Simulation summary

formula & symmetry & system & method & remark & result & expt. \\
\hline
Pt$_{3}$CrTi$_{4}$ & P4/mmm & with the lattice vectors of Ti$_{4}$CrNi$_{3}$ & DFT-PBEsol & - & average DOS within approximately ±0.2 eV of the Fermi level 0.987 states/eV per atom & - \\
HfTiMoPd & P4mm & - & LDA+SOC & - & average DOS within approximately ±0.2 eV of the Fermi level 0.681 states/eV per atom; mean Fermi velocity ⟨v$_{F}$⟩ 3.487 10⁵ m/s & - \\
Ni$_{2}$Au$_{2}$Co & I4mm & - & DFT-HSE06 & - & average DOS within approximately ±0.2 eV of the Fermi level 0.221 states/eV per atom; spin polarization near E$_{F}$ -19.92 %; maximum local spin moment 1.910 μ_B & - \\
In$_{3}$CuCo$_{4}$ & P4/mmm & - & DFT-PBEsol & - & average DOS within approximately ±0.2 eV of the Fermi level 0.994 states/eV per atom; spin polarization near E$_{F}$ -52.76 %; Hill-averaged shear modulus G$_{H}$ 52.82 GPa; Young's modulus E in the Hill approximation 141.8 GPa; C11 165.6 GPa; C12 141.7 GPa & - \\
Ga$_{4}$CuIrBa$_{2}$ & Amm2 & - & DFT-PBEsol & - & average DOS within approximately ±0.2 eV of the Fermi level 0.561 states/eV per atom & - \\
VTa$_{8}$ & I4/mmm & - & DFT-r2SCAN & - & average DOS within approximately ±0.2 eV of the Fermi level 1.317 states/eV per atom & - \\
AlTa$_{2}$C MAX phase & P6$_{3}$/mmc & - & DFT-r2SCAN & - & average DOS within approximately ±0.2 eV of the Fermi level 0.316 states/eV per atom; Hill-averaged shear modulus G$_{H}$ 129.7 GPa; Young's modulus E in the Hill approximation 322.2 GPa; C11 358.6 GPa; C12 135.4 GPa; C13 133.8 GPa & shear modulus = 121 GPa (polycrystal, experiment), Young's modulus = 292 GPa (polycrystal, experiment) \\
Mn6NiBi2 & P-62m & -1% biaxial strain in the (10-10) plane & DFT-PBEsol & - & average DOS within approximately ±0.2 eV of the Fermi level 0.607 states/eV per atom; maximum local spin moment 3.290 μ_B; total energy per atom referenced to zero strain 0.840 meV/atom; average in-plane normal stress (+ tensile, − compressive) -0.945 GPa & - \\
Sr2CoO2Cl2 & I4/mmm & - & r²SCAN+rVV10 & - & average DOS within approximately ±0.2 eV of the Fermi level 0.084 states/eV per atom; spin polarization near E$_{F}$ -31.42 %; maximum local spin moment 2.518 μ_B & - \\
Ta2Co3Al & Cmmm & - & DFT-r2SCAN & - & average DOS within approximately ±0.2 eV of the Fermi level 0.866 states/eV per atom & - \\
Mn7Co & R-3m & - & DFT-HSE06 & - & average DOS within approximately ±0.2 eV of the Fermi level 0.455 states/eV per atom; spin polarization near E$_{F}$ -36.41 %; maximum local spin moment 4.285 μ_B & - \\
PrNiSi & P4/nmm & - & r²SCAN+SOC & 4f moments left out & average DOS within approximately ±0.2 eV of the Fermi level 0.862 states/eV per atom; maximum local spin moment 0.005 μ_B & - \\
D022 niobium trialuminide & I4/mmm & biaxially strained by -2% in the (110) plane & DFT-PBEsol & - & average DOS within approximately ±0.2 eV of the Fermi level 0.156 states/eV per atom; mean Fermi velocity ⟨v$_{F}$⟩ 2.900 10⁵ m/s; total energy per atom referenced to zero strain 14.10 meV/atom; average in-plane normal stress (+ tensile, − compressive) -7.520 GPa & - \\
Fe$_{3}$V & Pm-3n & - & WC & doubtful & average DOS within approximately ±0.2 eV of the Fermi level 0.741 states/eV per atom; spin polarization near E$_{F}$ 12.71 %; maximum local spin moment 2.160 μ_B & - \\
NbZrGe$_{2}$ & P-6m2 & at a pressure of 5 GPa & OFR2 & - & average DOS within approximately ±0.2 eV of the Fermi level 0.520 states/eV per atom; mean Fermi velocity ⟨v$_{F}$⟩ 5.204 10⁵ m/s & - \\
Ti2CoPd & P4/mmm & - & optB88-vdW & - & average DOS within approximately ±0.2 eV of the Fermi level 1.304 states/eV per atom; mean Fermi velocity ⟨v$_{F}$⟩ 2.105 10⁵ m/s & - \\
AlBSb2 & R3m & +2.25% biaxial strain in the (10-10) plane, other dimensions held & DFT-r2SCAN & - & average DOS within approximately ±0.2 eV of the Fermi level 0.024 states/eV per atom; total energy per atom referenced to zero strain 12.73 meV/atom; average in-plane normal stress (+ tensile, − compressive) 3.645 GPa & - \\
Au$_{2}$TaNb$_{2}$ & I4/mmm & with the lattice vectors of Nb$_{2}$VAu$_{2}$ & optB88-vdW & - & average DOS within approximately ±0.2 eV of the Fermi level 0.689 states/eV per atom & - \\
MnN$_{2}$Se$_{2}$ & P-3m1 & - & r²SCAN+rVV10+SOC & - & average DOS within approximately ±0.2 eV of the Fermi level 0.131 states/eV per atom; maximum local spin moment 3.333 μ_B; highest atom-resolved orbital moment m$_{L}$ in absolute value 0.027 μ_B & - \\
CdPd$_{2}$ & C2/m & with the lattice vectors of Pd$_{2}$In & HISS & - & average DOS within approximately ±0.2 eV of the Fermi level 0.213 states/eV per atom & - \\
Ta$_{2}$HfTe$_{6}$ & C2/m & - & DFT (LDA) & - & average DOS within approximately ±0.2 eV of the Fermi level 0.595 states/eV per atom & - \\
Ta & Im-3m & - & DFT-r2SCAN & - & average DOS within approximately ±0.2 eV of the Fermi level 1.276 states/eV per atom; mean Fermi velocity ⟨v$_{F}$⟩ 6.140 10⁵ m/s & - \\
α-tin & Fd-3m & sheared by +1.5% between the [001] and [110] axes & DFT-r2SCAN & - & average DOS within approximately ±0.2 eV of the Fermi level 0.033 states/eV per atom; total energy per atom referenced to zero strain 0.765 meV/atom; stress in shear 0.462 GPa & - \\
Ge2SnSe2Te2 & C2/m & on the lattice of Ge2PtSe2Te2 & r²SCAN+rVV10 & - & average DOS within approximately ±0.2 eV of the Fermi level 0.257 states/eV per atom & - \\
WMoNbSSe$_{5}$ & Cm & (001) biaxial strain, ε$_{∥}$ = +3.6%, ε$_{⊥}$ = 0 & r²SCAN+D3(BJ) & - & average DOS within approximately ±0.2 eV of the Fermi level 0.290 states/eV per atom; total energy per atom referenced to zero strain 34.36 meV/atom; average in-plane normal stress (+ tensile, − compressive) 7.262 GPa & - \\
Sn3S5Te & P3m1 & - & TM & - & average DOS within approximately ±0.2 eV of the Fermi level 0.178 states/eV per atom & - \\
GaPd$_{5}$Zr & P4/mmm & uniaxial strain ε = -1% along [001] & DFT-PBEsol & - & average DOS within approximately ±0.2 eV of the Fermi level 0.172 states/eV per atom; total energy per atom referenced to zero strain 0.520 meV/atom; stress along the uniaxial loading direction (positive for tension) -1.297 GPa & - \\
BaLi2Ga & R-3m & on the lattice of BaCu2Ga & r²SCAN+D3(BJ) & - & average DOS within approximately ±0.2 eV of the Fermi level 0.525 states/eV per atom; mean Fermi velocity ⟨v$_{F}$⟩ 4.615 10⁵ m/s & - \\
Ga$_{4}$CuPd$_{3}$La$_{2}$ & P-4m2 & - & DFT-r2SCAN & doubtful & average DOS within approximately ±0.2 eV of the Fermi level 0.595 states/eV per atom & - \\
CuAu$_{3}$ & I4/mmm & - & DFT-PBEsol & - & average DOS within approximately ±0.2 eV of the Fermi level 0.269 states/eV per atom; mean Fermi velocity ⟨v$_{F}$⟩ 11.39 10⁵ m/s; Hill-averaged shear modulus G$_{H}$ 23.31 GPa; Young's modulus E in the Hill approximation 66.91 GPa; relative energy E$_{rel}$ (reference: Pm-3m structure) 5.54 meV/atom; Poisson's ratio (Hill) 0.435 & - \\
Bi$_{4}$Hf$_{5}$ & I4/m & - & MS0 & - & average DOS within approximately ±0.2 eV of the Fermi level 0.977 states/eV per atom & - \\
AgTeS2 & Pmn21 & at 3 GPa & DFT-PBEsol & - & average DOS within approximately ±0.2 eV of the Fermi level 0.260 states/eV per atom & - \\